Simulation summary

Mg2CaHgO4 (R3m), at 5 GPa
functional: r²SCAN+D3(BJ)
me*: 0.45 m₀

Hf2Zr2NbC3N2 (Imm2, No. 44), -4.5% biaxial strain parallel to (100)
functional: r²SCAN
mean density of states in a window of roughly ±0.2 eV centred on EF: 0.227 states/eV per atom
E_strain: 99.08 meV atom⁻¹
direction-averaged in-plane stress σip (positive for tension): -31.19 GPa

LaAuCoGe2 (I-4m2, No. 119)
functional: r²SCAN
mean density of states in a window of roughly ±0.2 eV centred on EF: 0.298 states/eV per atom
spin polarisation in the vicinity of the Fermi level: -2.11 %
largest local magnetic moment (spin contribution): 1.699 μ_B

NiSi (nickel monosilicide) (Pmmn, No. 59), +2.4% strain along [010], no Poisson relaxation
functional: DFT-LDA
lowest ω_opt(Γ) (< 0 if imaginary): 181.2 cm^-1

Ti3O5 (trititanium pentoxide) (C2/m, No. 12), -0.5% biaxial strain parallel to (100)
functional: GGA-PBEsol
remark: doubtful
mean density of states in a window of roughly ±0.4 eV centred on EF: 0.370 states/eV per atom

LiH2N (P-421m, No. 113)
functional: DFT-LDA
calculated smallest valence-to-conduction band gap at the same k-point: 3.757 eV

GaAlO3 (Cm, No. 8), -2% biaxial strain parallel to (010)
functional: MACE-MPA-0 (machine-learned potential)
average volume per atom: 10.0 Å^3/atom

HfZr2Se6, ultrathin sheet
functional: HSE
calculated smallest valence-to-conduction band gap at the same k-point: 1.944 eV

MoSSe (P-3m1, No. 164)
functional: HSE06@PBE
calculated bandgap: 1.05 eV
experiment: MoSSe (P3m1): optical gap = 1.78 eV (film, 1 layer, 0 K, photoluminescence of the neutral exciton)

ZrVMoSi6 (P2, No. 3), -0.8% biaxial strain parallel to (001)
functional: GGA-PBEsol
average volume per atom: 13.8 Å^3/atom

Na2MgSe2 (Ibam, No. 72), [001] axis strained uniaxially by -2.4%
functional: GGA-PBEsol
calculated smallest valence-to-conduction band gap at the same k-point: 2.112 eV

Ni5CuSn6 (P-3m1)
functional: GGA-PBE
formation energy: -0.21 eV per atom